Simulation summary

ZrVSi (P-62m) / PBEsol / atomic volume: 16 Å³/atom; vs experimental value: ZrVSi (P4/nmm): volume 16.41 Å³/atom (diffraction)
C$_{18}$H$_{12}$F$_{4}$ (P-1) / r2SCAN+rVV10 / atomic volume: 10 Å³/atom; vs experimental value: volume 10.41 Å³/atom (183 K, diffraction)
LiBrF$_{6}$ (R-3m) / PET-MAD-S 1.6 (machine-learned potential) / atomic volume: 16 Å³/atom
NaRa$_{2}$ReO$_{6}$ (Fm-3m) / MS-PBEl / atomic volume: 15 Å³/atom